According to HSE, In4Ge2TeS (space group I-4) has a volume per atom of 30.3 Å3/atom.

At the SevenNet-0 (machine-learned potential) level, orthorhombic NbTi₂Sb (space group Ama2) shows a volume per atom of 18.2 Å3/atom.

According to PET-OMat-S (machine-learned potential), monoclinic AlGa₂SbAs₂ (space group Cm) has a volume per atom of 25.7 Å3/atom.

At the GGA-PBEsol level, tetragonal AlHg₂CuS₄ (space group I-42m) shows a volume per atom of 21.4 Å3/atom.

According to r²SCAN, MoAlB4 (space group P6/mmm) (-0.8% uniaxial strain along [1-100]) has a volume per atom of 8.5 Å3/atom.

At the GGA-PBEsol level, monoclinic Ni₃CoFe (space group Cm) shows a volume per atom of 10.5 Å3/atom.

At the r²SCAN level, Pt2Mo-type Ni₂V shows a volume per atom of 11.1 Å3/atom. Measurements on Ni2V (Immm) find a volume of 11.57 Å³/atom (diffraction).

According to WC, trigonal V₂Ta₂CN (space group P-3m1) has a volume per atom of 12.1 Å3/atom.

At the r²SCAN level, monoclinic In₂Al₂NP₂As (space group Pm) shows a volume per atom of 20.6 Å3/atom.

At the GGA-PBEsol level, tetragonal SnGa₄Sb₂Te (space group I-42m) (at 2 GPa) shows a volume per atom of 27.9 Å3/atom.

At the TM level, cubic Mg₃GeN (space group Pm-3m) shows a volume per atom of 15.0 Å3/atom.

At the r²SCAN level, rhombohedral CdSe (space group R3m) shows a volume per atom of 28.9 Å3/atom. Experimentally, CdSe (P63mc) has a volume of 28.05 Å³/atom (diffraction).